Calculated properties

Formula; Symmetry; System; Theory; Calculated energy gap [eV]; experiment
CsCaIrH6; F-43m, No. 216; -; PBEsol; 2.78; -
CaAgSb; P6_3mc, No. 186; -; HSE06; 0.59; -
Na2Sc2S3Te; C2; -; HSE06; 3.38; -
SiSeS; P21; -; DSH; 4.55; -
MgGdCu2; Fm-3m, No. 225; -; HISS; 0.00; -
In2Ga5P4As3; Cm, No. 8; -; LDA; 0.47; -
Ge2O; P-3m1; -; HISS; 0.00; -
YSc2InN; P4/mmm, No. 123; +1.5% uniaxial strain along [110]; HSE06; 0.00; -
CoSbS; Pca2_1, No. 29; -; HSE06; 1.35; CoSbS (Pbca): band gap = 0.69 eV (polycrystal, Arrhenius slope of the intrinsic resistivity above 700 K)
HfZrGe2O8; I-4m2; +0.8% biaxial strain in the (100) plane; HSE06; 6.18; -
HfTa5N6; P-6m2, No. 187; on the lattice of HfZr5N6; HISS; 0.00; -
TaV3Nb2Ru2; Fmmm, No. 69; -; HSE06; 0.00; -